Simulation summary

HfTaNb5N7 (Cm)
functional: MACE-MPA-0 (machine-learned potential)
energy of formation: -1.10 eV/atom

MgCdZnO3 (magnesium cadmium zinc oxide) (P3m1), -2% (11-20) biaxial strain
functional: PBEsol
energy relative to the unstrained cell: 7.860 meV/atom
mean in-plane stress, positive in tension: -5.821 GPa

ordered Hf0.75Ti0.25O2 (P-43m)
functional: revPBE
mean electron mass: 2.16 m_e

hexagonal diamond elemental silicon (P6_3/mmc), +1% biaxial (10-10) strain at constant perpendicular cell length
functional: PBEsol
remark: doubtful: the gap is so narrow that the bands may be inverted
hole mass (harmonic mean over directions): 0.258 m_e
observed: unstrained Si (Fd-3m): hole mass 0.49 m_e (300 K)

B2 RhY
functional: r2SCAN
volume: 19.9 Å³/atom
observed: volume 19.77 Å³/atom (diffraction)

Ga3P2As (P3m1), under 8 GPa
functional: PBEsol
remark: without LO-TO splitting
top optical phonon: 403 cm-1

ScHf3 intermetallic (P6_3/mmc), +1.6% axial strain in the [0001] direction
functional: PET-OMAD-S (machine-learned potential)
energy relative to the unstrained cell: 2.116 meV/atom
uniaxial stress, positive in tension: 1.950 GPa

In3PSb2 (Imm2), -1.5% axial strain in the [100] direction
functional: PBEsol
lattice constant a: 4.391 Å
lattice constant b: 13.38 Å
lattice constant c: 6.341 Å
density: 5.515 g/cm³
mean distance to the nearest neighbour: 2.637 Å
shortest distance from Sb to its first shell of neighbours: 2.789 Å